Within r²SCAN, a neutral O vacancy in Y3AgO6 (P-1) (O-rich) is found to have a defect formation energy of 2.2 eV.
Within r²SCAN+rVV10, NaSr3GaSbAsTe2 (P21/c) is found to have a volume of 32 Å³/atom.
Within r²SCAN, a BiNa3O3(100) slab (I-43m) is found to have a surface energy of 0.3 J/m2.
Zr4GaN3 (P63/mmc) was studied in r²SCAN, where its volume equals 14 Å³/atom.
Within r²SCAN+rVV10, RbCdAs (P4/nmm) is found to have a theoretical band gap of 0.6 eV.
CuDyS2 (R-3m) was studied in r²SCAN, where its volume equals 25 Å³/atom. Measurements on CuDyS2 (Pnma) find a volume of 20.95 Å³/atom (diffraction).
Within r²SCAN, an AlCoSi(011) slab (Pnma) (non-spin-polarized) is found to have a surface energy of 1.6 J/m2.
Within r²SCAN, Al6Ca2O11 (P42/mnm) is found to have a bulk modulus of 204 GPa.
CoCu2Sr2O2S2 (I4/mmm) was studied in r²SCAN, where its energy of formation equals -1.6 eV/atom.
Within r²SCAN, BeZn11Te2Se10 (P3m1) is found to have an energy of formation of -0.8 eV/atom.
Cu2Li4AsP (Pmn21) was studied in r²SCAN, where its volume equals 17 Å³/atom.
Al5NbTiSi (P4/mmm) was studied in r²SCAN, where its mean energy of a set of vacancies equals 1.54 eV.
Within r²SCAN, Sn5Mg2Te8 (P-3m1) is found to have a bulk modulus of 22 GPa.
Within r²SCAN+rVV10, the (001) surface of PdRuSbTe3 (P21) is found to have a work function of 4.7 eV.
Within r²SCAN, Sc2TeSe2 (R-3m) is found to have an energy of formation of -1.7 eV/atom.
silver aluminum sulfide (AgAlS2) (P-4m2) (face: (0 0 1)) was studied in r²SCAN+rVV10, where its mean surface energy of the equilibrium shape equals 0.69 J/m², its share of the equilibrium shape on its main form of face equals 58 %, its flatness of the equilibrium shape equals 1.18, its elongation of the equilibrium shape equals 1, its sphericity of the equilibrium shape equals 0.93 and its formation energy of a 5 nm particle equals -0.746 eV per atom.
The (213) face of pentaniobium trisilicide (Nb5Si3) (I4/mcm) was studied in r²SCAN, where its surface energy equals 2.4 J/m2.
W5Ge3 (P4/nmm) was studied in r²SCAN, where its bulk modulus equals 245 GPa.
Within PBEsol, RuZrRhScTe2 (R3m) is found to have an energy of formation of -0.9 eV/atom.
Within HSE06, AlCu2Li3Si2S8 (P21) is found to have a volume of 19 Å³/atom.
The (0001) surface of Pb6Sc7Hf8N12 (P-3m1) was studied in r²SCAN, where its work function equals 4.4 eV.
Within r²SCAN, a Re3Nb2Ta(311) slab (Cmmm) is found to have a surface energy of 3.2 J/m2.
LiMgB3C3 (P6322) was studied in r²SCAN+rVV10, where its net moment equals 0.0 μB/atom.
V7Mn6Fe2 (P4/mmm) was studied in r²SCAN, where its largest atomic moment equals 2.83 μB, its magnetisation equals 0.27 T and its size of the spin polarisation at Fermi level equals 1 %.
Within HSE06, LiBa3SiTe4I3 (P63) is found to have a volume of 39 Å³/atom.
Within r²SCAN+U+rVV10, BC9N2 (Cm) is found to have a volume of 9 Å³/atom.
tetragonal yttrium oxyfluoride (P4/nmm) was studied in r²SCAN, where its volume equals 13 Å³/atom. As measured, YOF (R-3m) has a volume of 13.10 Å³/atom (diffraction).
Within r²SCAN+rVV10, Ca3GeSe2S2 (P21) is found to have a shear modulus of 32 GPa and a Young's modulus of 78 GPa.
Within r²SCAN, Cu2WO4 (Pbcn) is found to have a shear modulus of 35 GPa and a Young's modulus of 89 GPa.
Na5InC12(BH4)2 (P21/m) was studied in r²SCAN+rVV10, where its volume equals 11 Å³/atom.
Within r²SCANh, Cs2GaTaSe4S (C2) is found to have a theoretical least direct gap of 1.15 eV, a density of 4.84 g/cm³ and an energy above competing phases of 17 meV/atom.
Within r²SCAN, Sr7Ag24CuF48 (Cmm2) (remark: the magnetic order is undecided) is found to have a net moment of 0.1 μB/atom.